Calculated properties

According to HSE06, the lithium manganese zirconium selenide Li2MnZrSe4 (P2/m) (AFM, alternating (001) planes) has a largest atomic spin magnetic moment of 4.492 μB.
At the PBEsol level, the scandium copper antimonide ScCu5Sb (P4/mmm) shows an electronic density of states near the Fermi level (within about 0.2 eV) of 0.473 states/eV per atom.
At the PET-OMat-S (machine-learned potential) level, the chromium iron gold nitride CrFe2AuN (P4/mmm) shows a compression modulus of 78 GPa.
According to r²SCAN, ordered Cs0.5K1.5S (I-42d) has a theoretical electronic band gap of 2.49 eV.
At the r²SCAN level, the copper mercury gallium telluride CuHg2GaTe4 (I-4) shows a compression modulus of 47 GPa.
At the optB88-vdW level, AgAuZnSiS4 (I-4) (+1% (001) biaxial strain) shows a CBM effective mass of 0.17 m_e.
According to rVV10, C34H22S4 (C2/m) (remark: doubtful: the cell may not be fully relaxed) has a length of lattice vector a of 10.88 Å, a b-axis length of 20.91 Å, a lattice constant c of 5.815 Å and a conventional unit-cell parameter β of 98.21 deg. Measurements on C34H22S4 (C2/m) find a = 10.868, b = 20.973, c = 5.946 Å (single crystal, 150 K, single-crystal X-ray diffraction, on the paper's own axes).
According to r²SCAN, H3GaNF3 (Aem2) (+1.5% (010) biaxial strain) has an atomic volume of 9.1 Å³ per atom. Experimentally, unstrained H3GaNF3 (Aem2) has a volume of 9.14 Å³/atom (diffraction).
According to r²SCAN, Ni12AlP3 (P4/mmm) (at 3 GPa) has an electronic density of states near the Fermi level (within about 0.4 eV) of 0.720 states/eV per atom.
At the LDA level, the Cr-Ir compound CrIr2 (Cm) shows a theoretical electronic band gap of 0.00 eV.
At the HSE06 level, CrTa4NbB6 (P2/m) shows an atomic volume of 11.5 Å³ per atom.
According to r²SCAN, the Pt-Zn-Ag compound PtZn7Ag (Fmm2) has an electronic density of states near the Fermi level (within about 0.2 eV) of 0.235 states/eV per atom, a VRH shear modulus G of 32.50 GPa, a modulus of elasticity (Hill average) of 89.12 GPa, a Poisson's ratio νH in the Hill approximation of 0.371, a longitudinal sound velocity vl (polycrystalline) of 4.030 km/s and a transverse sound velocity vt of the polycrystalline aggregate of 1.825 km/s.
According to HSE06, Bi8O8Te3S (P4/mmm) (remark: doubtful: it includes the strain energy of another functional's geometry) has a formation energy of -0.86 eV/atom.
According to MACE-MPA-0 (machine-learned potential), Be2ZnHg5S8 (C2) has an atomic volume of 22.1 Å³ per atom.
At the PBEsol level, BeCd3Se2Te2 (Pmm2) shows a formation energy of -0.43 eV/atom.
At the PBEsol level, tungsten bronze K2LaNb5O15 (-1.2% (001) biaxial strain) (remark: without LO-TO splitting) shows a highest Γ-point phonon frequency of 933 cm-1.